Calculations on CsTi4Cu2Bi2 (#123) with r2SCAN, from the Fermi surface yield a mean plasma frequency of 2.44 eV. Calculations on PaRuSn (C2/m) with r²SCAN yield a volume of 23 Å³ per atom. With r²SCAN, we obtain for BaCu2As2 (#139) a least plasma energy over polarisations of 3.37 eV, a share of sunlight that a flat surface absorbs of 49 %, a plasmonic quality −ε1/ε2 at 532 nm of 0.00, a reflectance at 532 nm of 32 %, a transmittance of daylight through a film 10 nm thick of 62 % and a contrast of the reflectance between polarisations at 532 nm of 5 points. With PBEsol, from the optical spectrum, we obtain for Sr2In (I4/mmm) (wavelength: 555, thickness: 10) a plasma energy of the free electrons of 3.88 eV. Calculations on CsHgTeF (#36) (gap: own, wavelength: 589, thickness: 500) with r2SCAN with independent particles and r2SCAN+rVV10's gap, where absorption reaches 1 per μm yield a photon energy at which absorption reaches 1 per μm of 0.80 eV. With the Bethe-Salpeter equation (on r2SCAN's bands), we obtain for Cs2CaSnCl6 (Fm-3m) a binding energy of the lowest singlet exciton by the Bethe-Salpeter equation of 0.809 eV, a height of the first bright exciton above the lowest singlet of 0.000 meV, a total oscillator strength of the first bright exciton of 5.61 per nm³ and a height of the lowest singlet exciton above the lowest triplet of 1062.5 meV. Calculations on CuPt-ordered GaSb0.5As0.5 (#160) with r²SCAN yield a formation energy of -0.3 eV per atom. With r²SCAN, we obtain for trigonal LN a hydrostatic piezoelectric coefficient of 6.7 pC/N, a least principal strain coefficient in a field along the polar axis of -0.3 pC/N, a largest piezoelectric shear coefficient of 85.0 pC/N and a largest coupling of a shear thickness vibration of 51.9 %. Calculations on ThCO4 (#141) (temperature: 600) with r²SCAN yield a lattice thermal conductivity in its best direction at 600 K by the Boltzmann equation in r2SCAN of 8.38 W/(m K), a mean lattice thermal conductivity with one isotope of each element at 600 K by the Boltzmann equation in r2SCAN of 6.30 W/(m K), a share of the heat-carrying phonons' scattering that is by four-phonon collisions at 600 K by the Boltzmann equation in r2SCAN of 11 % and a free path beyond which half of the heat is carried at 600 K by the Boltzmann equation in r2SCAN of 18.7 nm. With r2SCAN, quasi-harmonic to first order, we obtain for TaOsAl (#129) a mean linear thermal expansion at 300 K by r2SCAN of 6.3 10⁻⁶/K, a mean linear thermal expansion from 300 to 1000 K by r2SCAN of 6.7 10⁻⁶/K, a mean Grüneisen parameter at 300 K by r2SCAN of 1.79 and a thermal pressure coefficient at 300 K by r2SCAN of 4.45 MPa/K. With r2SCAN, for one domain at 0 K, we obtain for PbBi2O3(TeO3) (#36) a size of the longitudinal piezoelectric coefficient d along c of 7.7 pC/N. Calculations on Na2BrCl5 (C2/m) with DD-r2SCANH with spin-orbit coupling yield an excess of the least direct gap over the band gap by DD-r2SCANH of 0.21 eV. Calculations on Li3TlTiSe4 (#160) with r2SCAN+rVV10 yield a density of 4.13 g/cm³ and a cohesive energy of 3.73 eV/atom. In experiments on TbTl (Pm-3m), the volume is 26.58 Å³/atom (diffraction). With PBEsol, at 300 K with vibrations, we obtain for CsCl-type TbTl a volume at 300 K with vibrations by PBEsol of 26.51 Å³ per atom. With HSE06, we obtain for Be3AsP (#9) a calculated least direct gap of 1.19 eV. With r2SCAN+rVV10, we obtain for CsI2F (#123) a formation energy of -1.5 eV per atom.